Computed values

Sc4GeS3 [I4/mmm]
functional: r²SCAN
product of λ and the phonons' mean square energy in r2SCAN, with any correction for spin-orbit coupling: 216 meV²
logarithmic mean energy of the phonons that couple in r2SCAN, with any correction for spin-orbit coupling: 23.2 meV
thermodynamic critical field at 0 K: 0 mT

Hf3SiO8 [P-43m, no. 215], (100) face
functional: r²SCAN
surface energy: 1.65 J/m2

VS [P63/mmc, no. 194]
functional: HSE
computed band gap: 2.67 eV

ZnGeAsP [Cc, no. 9], temperature: 300, bands: hse06, carriers: holes, doping: 19
functional: phonons at Γ and the response to a field (r2SCAN)
static permittivity, as AMSET was given it: 13.4
polar phonon's effective energy: 38 meV

β-GeSe2 [P21/c]
functional: HSE
computed least direct gap: 2.44 eV
measured: band gap 2.74 eV (at an unstated temperature)

IrAs3O9 [C2/c, no. 15]
functional: r²SCAN
magnetic moment: 0.00 μB/atom

SnSb2Te3 [P-3m1]
functional: r2SCAN+rVV10
volume: 31.9 Å³/atom

FeSi-type PdAl
functional: Meep, on r2SCAN
wire-grid extinction ratio at 365 nm: 28.8 dB
wire-grid transmittance at 365 nm: 66 %

CuAlSiO4 [R3c, no. 161]
functional: r2SCAN, for one domain at 0 K
size of the longitudinal piezoelectric coefficient d along c: 4.9 pC/N

BaAgGe [P63/mmc, no. 194]
functional: r²SCAN
density: 6.08 g/cm³
energy above competing phases: 60 meV/atom
cohesive energy: 3.38 eV/atom
states at Fermi level: 0.88 per eV per atom

CrMn4Co10Ga5 [R-3m, no. 166]
functional: r²SCAN
remark: the magnetic order is undecided
largest atomic moment: 3.09 μB
magnetisation: 0.00 T
size of the spin polarisation at Fermi level: 0.00 %
lead of parallel spins over the best other order: -2 meV per magnetic atom

Sc3InS6 [R3, no. 146]
functional: derived from AMSET without the carriers' screening of phonons (r2SCAN's bands fitted to HSE06's, with spin-orbit coupling), and from the phonons' Boltzmann equation (r2SCAN)
peak figure of merit with electrons at 600 K for the lattice scaled from 300 K: 0.305

Li2TiV2O6 [C2/m, no. 12]
functional: r2SCAN+U
density: 3.96 g/cm³
energy above competing phases: 43 meV/atom

tetragonal chalcocite (Cu2S)
functional: HSE
computed band gap: 1.47 eV
measured: Cu2S (P21/c): band gap 1.2 eV (indirect)

AgCuHgSnS4 [I-4, no. 82]
functional: r2SCAN+rVV10
bulk modulus: 68 GPa

Zn3BeSe4 [I-42m, no. 121], temperature: 300
functional: Boltzmann equation in r2SCAN
mean lattice thermal conductivity at 300 K by the Boltzmann equation in r2SCAN: 15.16 W/(m K)
lattice thermal conductivity in r2SCAN at 300 K in the worst direction: 14.6 W/(m K)
ratio of the best direction's lattice thermal conductivity to the worst's at 300 K by the Boltzmann equation in r2SCAN: 1.06
mean width of the phonons, as a share of their frequency, at 300 K by the Boltzmann equation in r2SCAN: 0.67 %
share of the lattice thermal conductivity that is tunnelling between modes at 300 K by the Boltzmann equation in r2SCAN: 0.71 %

Ba2ZnO3 [C2/c, no. 15]
functional: HSE
lattice thermal conductivity along a at 300 K by the Boltzmann equation in HSE06: 1.62 W/(m K)
lattice thermal conductivity along b at 300 K by the Boltzmann equation in HSE06: 1.56 W/(m K)
lattice thermal conductivity along c at 300 K by the Boltzmann equation in HSE06: 1.78 W/(m K)
free path beyond which half of the heat is carried at 300 K by the Boltzmann equation in HSE06: 24.3 nm
mean lattice thermal conductivity with one isotope of each element at 300 K by the Boltzmann equation in HSE06: 1.66 W/(m K)
share of the heat-carrying phonons' scattering that is by four-phonon collisions at 300 K by the Boltzmann equation in HSE06: 9.8 %

Fe5Ir3 [Cmmm, no. 65]
functional: r2SCAN+rVV10
magnetic moment: 2.31 μB/atom

FeBO3 [R-3c, no. 167], temperature: 300
functional: Boltzmann equation in PET-OMat, on a structure that the potential relaxed and DFT didn't
share of the lattice thermal conductivity that is tunnelling between modes at 300 K by the Boltzmann equation in a learned potential: 2.29 %
share of the heat-carrying phonons' scattering that is by four-phonon collisions at 300 K by the Boltzmann equation in a learned potential: 3.8 %
free path beyond which half of the heat is carried at 300 K by the Boltzmann equation in a learned potential: 30.3 nm
lattice thermal conductivity along a at 300 K by the Boltzmann equation in a learned potential: 15.90 W/(m K)
lattice thermal conductivity along b at 300 K by the Boltzmann equation in a learned potential: 15.90 W/(m K)
lattice thermal conductivity along c at 300 K by the Boltzmann equation in a learned potential: 16.76 W/(m K)

Nd2Ga7 [Fm-3m]
functional: r²SCAN
density: 6.97 g/cm³
energy above competing phases: 93 meV/atom
states at Fermi level: 0.42 per eV per atom

SmCuSb2 [P4/nmm, no. 129], (103) face
functional: GGA-PBEsol
surface energy: 0.90 J/m2

NbPd7 [C2/m, no. 12]
functional: r²SCAN
volume: 15.1 Å³/atom

La3AlO [Pm-3m, no. 221], (111) face
functional: r²SCAN
surface energy: 1.05 J/m2

Rb2AuI4 [P4/mmm, no. 123]
functional: r²SCAN
computed band gap: 0.29 eV